First-principles data

| compound | space group | system | functional | result | experimental value |
|---|---|---|---|---|---|
| Y2O2(O2) | C2/m | compare: mixture | LDA | volume in the local-density approximation 12.25 A^3/atom; LDA formation energy -3.356 eV atom⁻¹ | Y2O2(O2) (P21/c): volume = 17.16 Å³/atom (diffraction) |
| Sc3Zr5N8 | R-3m | compare: mixture | LDA | volume in the local-density approximation 11.30 A^3/atom; LDA formation energy -2.239 eV atom⁻¹ | - |
| Y3Fe2Si3 | Cmcm | compare: mixture | LDA | volume in the local-density approximation 17.25 A^3/atom; LDA formation energy -0.739 eV atom⁻¹; maximum local magnetic moment (LDA) 0.00 μB | - |
| ZrMoN | P4/nmm | compare: mixture | LDA | volume in the local-density approximation 12.94 A^3/atom; LDA formation energy -1.403 eV atom⁻¹ | - |
| HfTe3 | P21/m | compare: mixture | LDA | volume in the local-density approximation 27.10 A^3/atom; LDA formation energy -0.643 eV atom⁻¹ | - |
| PoO2 | Fm-3m | compare: elements | LDA | volume in the local-density approximation 13.16 A^3/atom; LDA formation energy -1.326 eV atom⁻¹ | volume = 14.93 Å³/atom (diffraction), formation enthalpy = -60 kcal/mol (298 K) |
| CaCu3Ir4O12 | Im-3 | compare: mixture | LDA | volume in the local-density approximation 9.95 A^3/atom; LDA formation energy -1.222 eV atom⁻¹; maximum local magnetic moment (LDA) 0.00 μB | - |
| Ag3AuGa | Pnma | compare: mixture | LDA | volume in the local-density approximation 15.98 A^3/atom; LDA formation energy -0.071 eV atom⁻¹ | - |
| Pd7InSi2 | I4/mmm | compare: mixture | LDA | volume in the local-density approximation 14.87 A^3/atom; LDA formation energy -0.659 eV atom⁻¹ | - |
| Ca4Ag3Zn | Pmm2 | compare: elements | LDA | volume in the local-density approximation 24.33 A^3/atom; LDA formation energy -0.318 eV atom⁻¹ | - |
| Y4Ge3 | I-43d | compare: mixture | LDA | volume in the local-density approximation 23.13 A^3/atom; LDA formation energy -0.962 eV atom⁻¹ | - |
| Hf4NbN5 | I4/m | compare: mixture | LDA | volume in the local-density approximation 11.00 A^3/atom; LDA formation energy -1.975 eV atom⁻¹ | - |